First-principles data

Within PBEsol, rhombohedral Ba3 Bi2 Ca3 H3 Sb1 in R32 (at a pressure of 8 GPa) is found to have a cell volume per atom of 23.6 A^3/atom.
orthorhombic Mo5 Ta3 in Cmmm was studied in HSE06, where its cell volume per atom equals 16.2 A^3/atom.
hexagonal N2 Te1 Zr2 in P63/mmc was studied in PBEsol, where its cell volume per atom equals 16.3 A^3/atom.
hexagonal Al3 Pt1 Si2 Zr3 in P-62m was studied in vdW-DF3-opt1, where its cell volume per atom equals 17.0 A^3/atom.
Within r2SCAN, tetragonal Mn3 Nb2 Sc1 in P4/mmm is found to have a cell volume per atom of 17.2 A^3/atom.
Within r2SCAN+SOC, MoSi2-type Ti2Pd in I4/mmm (-1.5% axial strain in the [100] direction) is found to have a cell volume per atom of 15.9 A^3/atom. Experiment gives unstrained Ti2Pd (I4/mmm) a volume of 16.00 Å³/atom (diffraction).
Within PET-OMAD-S (machine-learned potential), tetragonal ordered Mg0.25Cd0.5Zn0.25S in P-42m is found to have a cell volume per atom of 22.7 A^3/atom.
orthorhombic Cd1 Pb3 S1 Se3 in Imm2 (-0.5% (001) biaxial strain) was studied in rVV10, where its cell volume per atom equals 28.0 A^3/atom.
tetragonal K1 Mg1 P1 in P4/nmm was studied in PET-OMAD-S (machine-learned potential), where its cell volume per atom equals 24.5 A^3/atom.
Within B3LYP, CaInO6I in P312 is found to have a cell volume per atom of 14.0 A^3/atom.
Within LDA, monoclinic Cu2 Ni1 Sn4 in C2/m (-1% axial strain in the [001] direction) is found to have a cell volume per atom of 18.0 A^3/atom.
Within LDA, tetragonal Ag1 Hg2 Te4 Tl1 in I-42m is found to have a cell volume per atom of 33.3 A^3/atom.